DFT results

Within r2SCAN with HSE06 band edges, Mg vacancy in Mg4Sb2O9 [P-3c1] (site 4d at 1/3 2/3 0.31) is found to have a number of unpaired electrons (q = -1) of 1 and a number of unpaired electrons (q = -2) of 0.00.

Interstitial H in Na3Sn2ClF6 [R-3c] was studied in r2SCAN with HSE06 band edges, where its donor level (+1/0) above Ev equals 2.42 eV, its donor level (+1/0) below Ec equals 1.81 eV, its acceptor level (0/-1) above Ev equals 2.56 eV and its acceptor level (0/-1) below Ec equals 1.67 eV.

Within r2SCAN, the (001) facet of Eu3Al2P4 [C2/c] (top layer a half layer of Eu, then Al) is found to have an averaged surface energy E_surf of 0.76 J m⁻² and a mean tensile surface stress τ (in-plane average) of 0.3 N/m.

Al on Hf's site next to Ta on Hf's site in monoclinic HfO2 [P21/c] was studied in HSE06 (remark: the host may rearrange around Al_Hf–Ta_Hf(+2); the host may rearrange around Al_Hf(+1)), where its E_bind ((Al_Hf-Ta_Hf)^{••} formed from Al_Hf^{•} + Ta_Hf^{•}, positive means attraction) equals -0.07 eV.

Within r2SCAN, the (110) facet of Hg2ZnS3 [Cmc2_1] (top layer S, then HgZnS, from the bulk band edges) is found to have an E_vac − E_CBM of 5.16 eV.

Within r2SCAN, the (010) facet of TiNb2C3 [C2/m] (top layer TiNbC2, then Nb2C2) is found to have a surface energy of 3.42 J m⁻².

Within r2SCAN+U+rVV10, CaMn(HAsO4)2·2H2O [P-1] is found to have an E_exf of 49.4 meV/Å^2, an exfoliation energy of 71 meV per atom, an interlayer binding energy without relaxation of the isolated layer of 69.2 meV/Å^2 and an IE (monolayer) of 5.48 eV.

Zr_i in cubic zirconium oxysulfide was studied in r2SCAN with HSE06 band edges, where its donor level (+1/0) above Ev equals 2.89 eV and its donor level (+1/0) below Ec equals 0.65 eV.

The (11-20) facet of Ba2La3Si7 [P-62m] (top layer a half layer of La, then Ba2Si) was studied in r2SCAN, where its work function Φ equals 2.41 eV.

Within HSE06, C_As in AgGa3As2Se2 [P-4m2] is found to have an acceptor level (0/-1) above Ev of 0.05 eV and an acceptor level (0/-1) below Ec of 0.89 eV.

Mg_Al in Ba2YAlSe5 [P-1] was studied in r2SCAN+rVV10 with HSE06 band edges (remark: further charges may be stable), where its number of unpaired electrons (q = 0) equals 1 and its number of unpaired electrons (q = -1) equals 0.00.

Within r2SCAN with HSE06 band edges, Sr vacancy in SrHfSi3O9 [P-6c2] (remark: further charges may be stable) is found to have a ZPL (e⁻ capture at q = -1) of 4.71 eV, a lattice relaxation energy for electron capture by the -1 charge state of 1.64 eV, a mean energy of the phonons coupled to electron capture by a center of charge -1 of 72 meV, a S (Huang–Rhys, lower bound) for e⁻ capture at q = -1 of 22.9, a classical CC-diagram barrier to nonradiative electron trapping by a defect of charge -1 of 1.44 eV and a luminescence peak if a centre of charge -1 captures an electron radiatively of 3.07 eV.

Within r2SCAN with HSE06 band edges, Al_Zr in Zr3O3N2 [Cm] (2a position (0.72, 0, 0.87), optimal growth conditions for forming this defect) (remark: further charges may be stable) is found to have an E_form (EF at midgap) of 2.06 eV.

Ti_Sn in Ti3Sn7O20 [Cmmm] (Wyckoff 2c, x = 0.5, y = 0, z = 0.5, in the chemical potential limit that most favors the defect) was studied in r2SCAN with HSE06 band edges, where its formation energy E_f of the defect with charge 0 for a Fermi level at the top of the valence band equals 0.03 eV.

O vacancy in MgMoTeO6 [P21212] (site 4c at 0.15 0.28 0.57) was studied in DD-RSH-CAM, where its double donor level (+2/+1) above Ev equals 2.86 eV, its double donor level (+2/+1) below Ec equals 2.38 eV, its transition level (+1/-2) above Ev equals 4.26 eV and its transition level (+1/-2) below Ec equals 0.99 eV.

Within HSE06 on a learned potential's paths, migration of the tin vacancy in SnGeTe2 [R3m] (ion charge: 2, path: the easiest) is found to have an activation barrier for hopping of 0.61 eV.

In3VO6 [R-3] was studied in r2SCAN, where its formation energy per atom equals -2.01 eV/atom.

Pr_Zn in MgZnSe2 [Pmn2_1] (in the growth regime where the defect forms most readily) was studied in r2SCAN+rVV10 with HSE06 band edges, where its formation energy E_f of the defect with charge +1 for a Fermi level at the top of the valence band equals -0.10 eV, its formation energy E_f of the defect with charge 0 for a Fermi level at the top of the valence band equals 2.84 eV and its formation energy E_f of the defect with charge -1 for a Fermi level at the top of the valence band equals 5.96 eV.

Within r2SCAN+rVV10 with HSE06 band edges, Pm_Nd in KNdS2 [R-3m] (in the growth regime where the defect forms most readily) is found to have a formation energy E_f of the defect with charge +2 for a Fermi level at the top of the valence band of 0.36 eV, a formation energy E_f of the defect with charge +1 for a Fermi level at the top of the valence band of -0.06 eV and a formation energy E_f of the defect with charge 0 for a Fermi level at the top of the valence band of -0.02 eV.

Within r2SCAN, the (012) facet of CoNi3 [Pmmm] (top layer CoNi3, then CoNi3) is found to have a surface energy of 2.22 J m⁻².

Within r2SCAN+rVV10, the (011) surface of CuGaTeSe [I212121] (ending in Cu over Te, from the bulk band edges) is found to have an E_vac − E_CBM of 4.29 eV.

Within r2SCAN+rVV10 with HSE06 band edges, V_Tm in CsTmZnSe3 [Cmcm] (remark: further charges may be stable) is found to have a number of unpaired electrons outside 4f shells in charge state +1 of 0.00, a number of unpaired electrons outside 4f shells in charge state -1 of 0.00, a number of unpaired electrons outside 4f shells in charge state -2 of 1 and a number of unpaired electrons outside 4f shells in charge state -3 of 0.00.

Within r2SCAN+U, the (101) facet of double perovskite strontium nickel molybdate [I4/m] (top layer a half layer of Ni, then O) is found to have an on-site magnetic moment μ of the outermost Ni atoms of 1.51 μ_B.

Sb_Ge in Ag2HgGeS4 [I-42m] was studied in r2SCAN with HSE06 band edges, where its donor level (+1/0) above Ev equals 1.15 eV and its donor level (+1/0) below Ec equals 0.08 eV.

Within r2SCAN, a self-trapped electron in SrCa5S6 [C2/m] (remark: no self-trapped carrier was found) is found to have a trapping energy E_trap of 0.00 eV.

The (100) facet of In3GaSb4 [P-43m] (top layer a half layer of In, then 2 Sb, from the bulk band edges) was studied in r2SCAN+rVV10, where its ionisation energy equals 4.42 eV.

LaCuSb2 [P4/nmm] was studied in r2SCAN+rVV10, where its theoretical fundamental gap including spin–orbit effects equals 0.00 eV. Measurements on LaCuSb2 (P4/nmm) find a band gap of 0 eV (a metal, no gap).

A F_N-Ca_Ga pair in α-gallium nitride was studied in HSE06, where its E_bind ((Ca_Ga-F_N)^{•} formed from Ca_Ga′ + F_N^{••}, positive means attraction) equals 1.91 eV and its E_bind ((Ca_Ga-F_N)′ formed from Ca_Ga′ + F_N^{×}, positive means attraction) equals 1.05 eV.

A dilute B solute on Si's site in CePd2Si2 [I4/mmm] was studied in r2SCAN, where its solution enthalpy at the solid solubility limit equals 1.32 eV and its ΔV on adding the solute equals -9.8 Å³ per solute atom.

Within r2SCAN+rVV10, the (100) facet of Ba2TmInSe5 [Cmc2_1] (top layer a half layer of Ba2TmInSe5, then Ba2TmInSe5) (remark: 4f levels left out) is found to have a filled surface-state level above Ev of 0.26 eV and a mean in-plane tensile surface stress of 0.3 N/m.

V_Ca in walstromite (BaCa2Si3O9) (2i site at (0.27, 0.22, 0.49), under the growth conditions most favorable for the defect) was studied in r2SCAN with HSE06 band edges (remark: further charges may be stable), where its formation energy E_f of the defect with charge +2 for a Fermi level at the top of the valence band equals 5.77 eV, its formation energy E_f of the defect with charge 0 for a Fermi level at the top of the valence band equals 5.26 eV, its formation energy E_f of the defect with charge -1 for a Fermi level at the top of the valence band equals 5.30 eV and its formation energy E_f of the defect with charge -2 for a Fermi level at the top of the valence band equals 7.44 eV.

Within r2SCAN, the (10-10) facet of YAuGe [P6_3mc] (top layer a half layer of Y, then AuGe) is found to have an outward shift δz of outer Y atoms with respect to mid-slab of -0.43 Å.